* Sc2GaAl3N6 in C2/m, monoclinic: HSE03 calculated smallest direct gap 2.798 eV
* Ge5Si2C in P3m1, trigonal, (11-20) surface plane, 3.8 Å thick film: PBE (remark: doubtful: it includes the strain energy of another functional's geometry) surface energy 0.64 J/m2
* PtPI in P3m1, trigonal, two-dimensional structure, 1-layer-thick film: LDA calculated band gap 0.60 eV
* TaNbMo2O11 in R3m, rhombohedral, two-dimensional structure, 1-layer-thick film: HSE06@PBE (remark: doubtful) electron affinity 5.62 eV
* Pd3Ag2CuSn2 in Pmm2, orthorhombic: PET-OMAD-S (machine-learned potential) bulk modulus 135 GPa
* K4PtPd in R-3m, rhombohedral, (11-20) surface plane, 5.4 Å thick film: HSE06@PBE electron affinity 1.71 eV
* rock-salt CaTe in Fm-3m: PBE lattice constant a 6.399 Å; vs expt.: a = 6.34 Å (rock-salt, 298 K)
* Ti2MnCo in P4/mmm, tetragonal: RPBE (remark: doubtful) density of states within about 0.2 eV of the Fermi level 0.480 states/eV per atom, spin polarisation near the Fermi level 11.45 %
* TiSiC2 in P6_3mc, hexagonal, (11-20) surface plane, 4.8 Å thick film: PW91 (remark: doubtful: the gap is so narrow that the bands may be crossed or inverted) calculated band gap 0.13 eV
* In2AlN3 in P3m1, trigonal, carbon-for-nitrogen substitution (CN) (site 1 of 6), dopant: C, 16.7%: PBE lattice constant a 3.430 Å, lattice constant c 17.04 Å, mean distance from the doped site to its 4 nearest neighbours 2.123 Å, change in volume per atom 2.230 %
* Hf2Sn6PS15 in Cm, monoclinic, two dopants in close proximity: PBE calculated widest gap near the Fermi level 0.230 eV, calculated gap between filled and empty levels 0.230 eV
* alpha-cadmium sulphate, (100) surface plane, 13.0 Å thick film: PBEsol surface energy 0.39 J/m2
* YScTa2O8 in P2, neutral O vacancy (next to 1 Sc, 1 Ta and 1 Y), 24-atom cell: LDA mean outward shift of the defect site's first shell of neighbours -0.049 Å, largest shift of a host atom 0.339 Å
* Rh2O3(II)-type indium(III) oxide, chlorine-for-oxygen substitution (ClO) (site 1 of 2), substituted fraction x = 1/24: optB88-vdW calculated widest gap near the Fermi level 0.857 eV, calculated gap between filled and empty levels 0.000 eV; vs expt.: undoped In2O3 (cubic, Ia-3): band gap 2.8 eV
* indium phosphide, (110)-oriented film, film thickness ~8 Å: HSE06@PBE ionization energy 5.63 eV
* WMoS2Se2 in Pm, monoclinic, neutral molybdenum antisite on the tungsten site (MoW) (next to 4 S and 2 Se), 24-atom host supercell: HSE06@PBE (remark: doubtful: the step to a band edge, which was taken from another method's bands, may not hold here) calculated widest gap near the Fermi level 1.248 eV, calculated gap between filled and empty levels 1.248 eV; vs expt.: WMoS2Se2 (alloy, P63/mmc): optical gap 1.74 eV (nanostructure, UV-Vis absorbance)
* indium monotelluride in Fm-3m, cubic, neutral vacancy on the tellurium sublattice (VTe), 32-atom host supercell: r²SCAN mean outward shift of the defect site's first shell of neighbours -0.273 Å, largest shift of a host atom 1.395 Å
* Pt2Mo-type VNi2, (010) surface plane, 3.5 Å thick film: PBEsol density of states within about 0.2 eV of the Fermi level 2.163 states/eV per atom
* Ge2BiSbSe5 in Cm, monoclinic: PBE+rVV10L (remark: doubtful: the gap is so narrow that the bands may be inverted) mean electron mass 0.22 m_e
* IrCoAl4 in P4/mmm, tetragonal, neutral vacancy on the aluminum sublattice (VAl), 24-atom host supercell: PBE density of states within about 0.4 eV of the Fermi level 0.385 states/eV per atom
* ordered W0.5Mo0.5Al5 in P312, trigonal, zinc-for-aluminum substitution (ZnAl) (site 2 of 5), substituted fraction x = 1/30: PW91 density of states within about 0.4 eV of the Fermi level 0.207 states/eV per atom
* HfTa2C3, (001) film, about 10 Å thick ({110} on the underlying cubic axes), with Al for the outermost Ta: PBEsol work function 5.11 eV
* Hg2ZnTe2S in Cm, monoclinic: r²SCAN shear modulus (Hill average) 17.53 GPa, Young's modulus (Hill average) 46.89 GPa, highest zone-centre vibration of the computed cell 291.4 cm⁻¹, energy of mixing from Hg2ZnTe3 and Hg2ZnS3 in the Imm2 structure 19.10 meV/atom, Poisson's ratio (Hill average) 0.337, longitudinal speed of sound in a polycrystal 3.188 km/s
* InGa3As3Sb in Cm, monoclinic, (010) surface plane, 4.2 Å thick film: WC (remark: doubtful: it includes the strain energy of another functional's geometry) surface energy 0.46 J/m2